{"formula": "hexagonal NaScO2", "sg": "P6_3/mmc, No. 194", "xc": "PBEsol", "atomic volume [A^3/atom]": 11.7, "lab value": "NaScO2 (R-3m): volume 11.77 Å³/atom (diffraction)"}
{"formula": "trigonal Li2LaS3", "sg": "P-3m1, No. 164", "xc": "PET-OMat-S (machine-learned potential)", "atomic volume [A^3/atom]": 21.0}
{"formula": "trigonal PbCdS2", "sg": "P3m1, No. 156", "xc": "r2SCAN+rVV10", "atomic volume [A^3/atom]": 25.1}
{"formula": "trigonal Hg2Zn4S3Se3", "sg": "P3m1, No. 156", "case": "uniaxially strained by -1% along [0001]", "xc": "PET-OMAD-S (machine-learned potential)", "atomic volume [A^3/atom]": 22.6}
{"formula": "BaHfBi2", "sg": "R-3m", "case": "-2% biaxial strain in the (0001) plane", "xc": "HSE06", "atomic volume [A^3/atom]": 33.3}
{"formula": "rhombohedral Ta2CoAl3", "sg": "R-3m, No. 166", "case": "at a pressure of 10 GPa", "xc": "BEEF-vdW", "atomic volume [A^3/atom]": 14.1}
{"formula": "tetragonal Sc2SbTe", "sg": "P4/mmm, No. 123", "xc": "r2SCAN", "atomic volume [A^3/atom]": 25.4}
{"formula": "monoclinic K2CdSnS4", "sg": "C2, No. 5", "case": "uniaxially strained by -0.8% along [010]", "xc": "r2SCAN", "atomic volume [A^3/atom]": 28.6}
{"formula": "rhombohedral Ga2Al5P4Sb3", "sg": "R3m, No. 160", "case": "+1.5% (11-20) biaxial strain", "xc": "HSE06", "atomic volume [A^3/atom]": 24.5}
{"formula": "monoclinic ZrNbVN3", "sg": "Cm, No. 8", "xc": "r2SCAN", "atomic volume [A^3/atom]": 10.6}
{"formula": "tetragonal CoGa2Se4", "sg": "I-42m, No. 121", "case": "-0.75% (001) biaxial strain", "xc": "PET-OMat-S+D3(BJ) (machine-learned potential)", "atomic volume [A^3/atom]": 23.2}
{"formula": "SnS", "sg": "I41md", "xc": "BLYP", "atomic volume [A^3/atom]": 28.6, "lab value": "SnS (Pnma): volume 24.31 Å³/atom (diffraction)"}
{"formula": "rhombohedral Nb2Cr3Mo", "sg": "R-3m, No. 166", "case": "+1% (0001) biaxial strain", "xc": "r2SCAN", "atomic volume [A^3/atom]": 14.7}
{"formula": "tetragonal FeRhSi2", "sg": "P4/mmm, No. 123", "xc": "mBEEF", "atomic volume [A^3/atom]": 11.6}
{"formula": "monoclinic Zr2PtSe3STe2", "sg": "Cm, No. 8", "xc": "PET-OMat-S+D3(BJ) (machine-learned potential)", "atomic volume [A^3/atom]": 23.9}
{"formula": "tetragonal YHfCu2", "sg": "P4/mmm, No. 123", "xc": "LDA", "atomic volume [A^3/atom]": 17.5}